Ti-Ta-Mn compound TiTa3Mn4 (space group #123) / DFT-r2SCAN / shear modulus 99.8 GPa / Young's modulus 261 GPa / Poisson ratio 0.31 / density 12.1 g/cm³ / hydrostatic bulk modulus 226 GPa / universal anisotropy index 0.83
Hf2PdGa (space group Amm2) / DFT-r2SCAN / shear modulus 57.3 GPa / Young's modulus 152 GPa / Poisson ratio 0.33 / density 12 g/cm³ / hydrostatic bulk modulus 143 GPa / universal anisotropy index 1.0
lanthanum chromium oxide LaCrO4 (space group #141) / r2SCAN+U / shear modulus 34.5 GPa / Young's modulus 94.0 GPa / Poisson ratio 0.36 / density 4.71 g/cm³ / hydrostatic bulk modulus 108 GPa / universal anisotropy index 7.5
V-Pd-Au compound V2Pd4Au3 (space group #12) / DFT-r2SCAN / shear modulus 56.4 GPa / Young's modulus 152 GPa / Poisson ratio 0.35 / density 13.2 g/cm³ / hydrostatic bulk modulus 163 GPa / universal anisotropy index 0.84
Sr-Ca-Pd compound Sr3CaPd8 (space group #160) / DFT-r2SCAN / shear modulus 35.5 GPa / Young's modulus 94.6 GPa / Poisson ratio 0.33 / density 8.04 g/cm³ / hydrostatic bulk modulus 93.9 GPa / universal anisotropy index 0.33
CaZrTeO6 (space group #149) / DFT-r2SCAN / shear modulus 49.9 GPa / Young's modulus 129 GPa / Poisson ratio 0.29 / density 4.78 g/cm³ / hydrostatic bulk modulus 90.6 GPa / universal anisotropy index 0.78
zirconium vanadium oxide ZrV3O9 (space group #9) / r2SCAN+U / shear modulus 24.1 GPa / Young's modulus 58.8 GPa / Poisson ratio 0.22 / density 2.92 g/cm³ / hydrostatic bulk modulus 33.7 GPa / universal anisotropy index 0.77
Mn4GeSe8 (space group #216) / DFT-r2SCAN / shear modulus 19.1 GPa / Young's modulus 50.4 GPa / Poisson ratio 0.32 / density 5.26 g/cm³ / hydrostatic bulk modulus 46.3 GPa / universal anisotropy index 0.48
Sr4Se3S (space group #13) / r2SCAN+rVV10 / shear modulus 32.1 GPa / Young's modulus 78.8 GPa / Poisson ratio 0.23 / density 4.35 g/cm³ / hydrostatic bulk modulus 48.5 GPa / universal anisotropy index 0.65
chromium niobium oxide CrNbO4 (space group #60) / r2SCAN+U / shear modulus 112 GPa / Young's modulus 292 GPa / Poisson ratio 0.30 / density 5.46 g/cm³ / hydrostatic bulk modulus 242 GPa / universal anisotropy index 0.45 [expt.: CrNbO4 (alloy, P42/mnm): bulk modulus = 180 GPa; CrNbO4 (alloy, P42/mnm): shear modulus = 100 GPa, Young's modulus = 253 GPa]
Fe3Ni4Al (space group I4/mmm) / DFT-r2SCAN / shear modulus 84.6 GPa / Young's modulus 220 GPa / Poisson ratio 0.30 / density 7.82 g/cm³ / hydrostatic bulk modulus 185 GPa / universal anisotropy index 1.0
Sc7Co2Te2 (space group Imm2) / DFT-r2SCAN / shear modulus 33.6 GPa / Young's modulus 87.6 GPa / Poisson ratio 0.30 / density 4.87 g/cm³ / hydrostatic bulk modulus 74.0 GPa / universal anisotropy index 0.23
ScMgZrZn (space group P4mm) / DFT-r2SCAN / shear modulus 37.1 GPa / Young's modulus 94.8 GPa / Poisson ratio 0.28 / density 4.57 g/cm³ / hydrostatic bulk modulus 70.8 GPa / universal anisotropy index 3.6
ZrTaO4 (space group P21/c) / DFT-r2SCAN / shear modulus 81.7 GPa / Young's modulus 219 GPa / Poisson ratio 0.34 / density 7.54 g/cm³ / hydrostatic bulk modulus 227 GPa / universal anisotropy index 2.1
Ag2In (space group C2/c) / DFT-r2SCAN / shear modulus 25.6 GPa / Young's modulus 69.8 GPa / Poisson ratio 0.36 / density 9.68 g/cm³ / hydrostatic bulk modulus 85.1 GPa / universal anisotropy index 0.08
Rh-Ir-Zn compound RhIrZn6 (space group #25) / DFT-r2SCAN / shear modulus 45.4 GPa / Young's modulus 124 GPa / Poisson ratio 0.36 / density 10.5 g/cm³ / hydrostatic bulk modulus 149 GPa / universal anisotropy index 1.3
scandium palladium phosphide ScPdP (space group #62) / DFT-r2SCAN / shear modulus 74.9 GPa / Young's modulus 192 GPa / Poisson ratio 0.28 / density 6.40 g/cm³ / hydrostatic bulk modulus 145 GPa / universal anisotropy index 0.13
cadmium zinc selenide CdZn3Se4 (space group #215) / DFT-r2SCAN / shear modulus 24.8 GPa / Young's modulus 65.5 GPa / Poisson ratio 0.32 / density 5.36 g/cm³ / hydrostatic bulk modulus 61.2 GPa / universal anisotropy index 0.80
barium platinum germanide BaPtGe3 (space group #107) / DFT-r2SCAN / shear modulus 45.6 GPa / Young's modulus 116 GPa / Poisson ratio 0.27 / density 8.44 g/cm³ / hydrostatic bulk modulus 84.1 GPa / universal anisotropy index 0.02
C34H18O20Sr5 (space group P-1) / r2SCAN+rVV10 / shear modulus 13.6 GPa / Young's modulus 34.4 GPa / Poisson ratio 0.27 / density 2.33 g/cm³ / hydrostatic bulk modulus 23.0 GPa / universal anisotropy index 1.1
Sc3P2Te (space group #164) / DFT-r2SCAN / shear modulus 62.3 GPa / Young's modulus 152 GPa / Poisson ratio 0.22 / density 4.31 g/cm³ / hydrostatic bulk modulus 89.7 GPa / universal anisotropy index 0.27
L21 HoCu2In / DFT-r2SCAN / shear modulus 45.9 GPa / Young's modulus 119 GPa / Poisson ratio 0.30 / density 9.61 g/cm³ / hydrostatic bulk modulus 98.1 GPa / universal anisotropy index 0.27
Ta6InSb (space group Pm-3) / DFT-r2SCAN / shear modulus 42.5 GPa / Young's modulus 119 GPa / Poisson ratio 0.40 / density 14.9 g/cm³ / hydrostatic bulk modulus 190 GPa / universal anisotropy index 2.3
chromium titanium selenide CrTi3Se6 (space group #148) / DFT-r2SCAN / shear modulus 42.4 GPa / Young's modulus 101 GPa / Poisson ratio 0.19 / density 5.41 g/cm³ / hydrostatic bulk modulus 52.4 GPa / universal anisotropy index 0.24
CaB4O7 (space group Pmn21) / DFT-r2SCAN / shear modulus 124 GPa / Young's modulus 288 GPa / Poisson ratio 0.17 / density 3.35 g/cm³ / hydrostatic bulk modulus 144 GPa / universal anisotropy index 0.13
Pb2Bi2Te4S (space group #164) / r2SCAN+rVV10 / shear modulus 21.1 GPa / Young's modulus 52.7 GPa / Poisson ratio 0.25 / density 7.73 g/cm³ / hydrostatic bulk modulus 33.7 GPa / universal anisotropy index 1.6
Mo-Co-Ga compound MoCo3Ga2 (space group #123) / DFT-r2SCAN / shear modulus 97.6 GPa / Young's modulus 246 GPa / Poisson ratio 0.26 / density 9.32 g/cm³ / hydrostatic bulk modulus 172 GPa / universal anisotropy index 1.1
Ba-Cu-Zn compound Ba2CuZn (space group #194) / r2SCAN+rVV10 / shear modulus 4.6 GPa / Young's modulus 12.4 GPa / Poisson ratio 0.36 / density 4.62 g/cm³ / hydrostatic bulk modulus 12.4 GPa / universal anisotropy index 1.1
CaZnMn3Si5O15 (space group #2) / r2SCAN+U / shear modulus 53.2 GPa / Young's modulus 137 GPa / Poisson ratio 0.29 / density 3.70 g/cm³ / hydrostatic bulk modulus 109 GPa / universal anisotropy index 0.30
ScTeSe (space group #63) / r2SCAN+rVV10 / shear modulus 13.8 GPa / Young's modulus 37.9 GPa / Poisson ratio 0.37 / density 5.26 g/cm³ / hydrostatic bulk modulus 48.5 GPa / universal anisotropy index 48
ZrRuAl (space group Cmcm) / DFT-r2SCAN / shear modulus 68.4 GPa / Young's modulus 180 GPa / Poisson ratio 0.32 / density 7.08 g/cm³ / hydrostatic bulk modulus 162 GPa / universal anisotropy index 0.72
Li2B6O9F2 (space group Cc) / DFT-r2SCAN / shear modulus 19.8 GPa / Young's modulus 50.9 GPa / Poisson ratio 0.29 / density 2.22 g/cm³ / hydrostatic bulk modulus 31.8 GPa / universal anisotropy index 2.7